AM05 run on Zn3PAs (Cmme) finished: atomic volume = 19.1 Å^3/atom
DFT-r2SCAN run on CuNiSe2 (P3m1) finished: atomic volume = 18.3 Å^3/atom
AM05 run on ordered Al0.25In0.25Ga0.5Sb (P-4m2), -0.5% (100) biaxial strain finished: atomic volume = 30.5 Å^3/atom
DFT (LDA) run on BN (P-6m2) finished: atomic volume = 8.4 Å^3/atom [lab value: BN (F-43m): volume = 5.91 Å³/atom (diffraction)]
MACE-MPA-0 (machine-learned potential) run on KFe2As2 (I4/mmm) finished: atomic volume = 19.3 Å^3/atom
vdW-DF-C09 run on Al2MoO6 (P-31m) finished: atomic volume = 9.4 Å^3/atom
EAM (force field) run on PtFe (Pm-3m) (remark: not the ground state) finished: atomic volume = 12.3 Å^3/atom [lab value: PtFe (P4/mmm): volume = 13.80 Å³/atom (diffraction)]
SevenNet-0 (machine-learned potential) run on TiNbInC (P63mc) finished: atomic volume = 15.6 Å^3/atom